First-principles data

NaInSe2 [R-3m] | GGA-PBE | volume 24.9 Å³ per atom [observed: volume 23.79 Å³/atom (diffraction)]
B1 LuSe | DFT-LDA | volume 20.8 Å³ per atom [observed: volume 21.67 Å³/atom (diffraction)]
CdCuZnTe3 [Imm2] | GGA-PBEsol | volume 28.5 Å³ per atom
K2AuF4 [C2/m], P2/c starting geometry | r²SCAN | volume 17.4 Å³ per atom
GdMnInO4 [I4mm] | PET-OMat-S (machine-learned potential) | volume 13.3 Å³ per atom
Ni3Ga2Sn2 [Cm], uniaxial strain ∥ [100]: +2% | GGA-PBE | volume 16.6 Å³ per atom
ordered Ga0.5Al0.5As0.5Sb0.5 [P3m1] | DFT-LDA | volume 25.1 Å³ per atom
Ta2N2PCl [Pc], (010)-plane biaxial strain: +2% | GGA-PBE | volume 15.0 Å³ per atom
ZrMoN2 [P-3m1], external pressure of 7.5 GPa | SevenNet-l3i5 (machine-learned potential) | volume 11.2 Å³ per atom
ordered AlP0.5As0.5 [P-4m2], uniaxial strain ∥ [110]: +1% | r2SCAN+rVV10 | volume 21.6 Å³ per atom
CuAu-ordered GaSb0.5As0.5 [P-4m2] | revTPSS | volume 25.8 Å³ per atom
tetragonal SrC2 | PBEsol+D4 | volume 18.2 Å³ per atom [observed: volume 19.09 Å³/atom (diffraction)]
ordered Ge0.25Si0.75 [P3m1] | GFN1-xTB (tight binding) | volume 22.6 Å³ per atom
PtBiSb [R3], (0001)-plane biaxial strain: -1% | PET-MAD-S 1.6 (machine-learned potential) | volume 24.1 Å³ per atom
Cd3CS [Pmmm] | DFT-LDA | volume 19.3 Å³ per atom
demicheleite-(Br) (BiSBr) [Pnma], (010)-plane biaxial strain: -1% | r2SCAN+D4 | volume 27.2 Å³ per atom [observed: unstrained BiSBr (Pnma): volume 26.00 Å³/atom (diffraction)]
TaAs [P-6m2], -1.5% biaxial strain in the (0001) plane | optB88-vdW | volume 17.5 Å³ per atom
ordered Mg0.125Zn0.875O [C2/m], (001)-plane biaxial strain: +0.5% | PET-OMAD-S (machine-learned potential) | volume 9.7 Å³ per atom
Sr2TiSnO6 [Fm-3m], at 6 GPa | vdW-DF-C09 | volume 12.3 Å³ per atom
MoReS4 [R3m], external pressure of 6 GPa | r2SCAN+D3(BJ) | volume 16.2 Å³ per atom
WO2 [P21/c] | DFT-LDA | volume 9.7 Å³ per atom [observed: volume 11.09 Å³/atom (diffraction)]
TiS2 [P-3m1] | PBE+D3(BJ) | volume 17.9 Å³ per atom [observed: volume 19.14 Å³/atom (diffraction)]
MnCoSb4 [P2/m] | PET-OMat-S (machine-learned potential) | volume 20.7 Å³ per atom
AlTaO4 [Cmmm], (100)-plane biaxial strain: -1% | DFT-LDA | volume 9.9 Å³ per atom [observed: unstrained AlTaO4 (C2/m): volume 11.73 Å³/atom (diffraction)]